First-principles data

We ran r²SCAN on Sm₄Re₃Al₅ (C2) (NSP calculation) and found that its cell volume per atom is 19.9 A^3/atom.
When Zn₃TeI₄ (I-4m2) is calculated with r2SCAN+rVV10, the cell volume per atom is 34.2 A^3/atom.
When MgTe₂ (magnesium ditelluride) (Pnnm) is calculated with r2SCAN+rVV10, the cell volume per atom is 30.0 A^3/atom. When MgTe2 (Pa-3) is measured, the volume is 28.89 Å³/atom (diffraction).
We ran r²SCAN on Ti₂NbWC₄ (P6₃/mmc) and found that its cell volume per atom is 10.4 A^3/atom.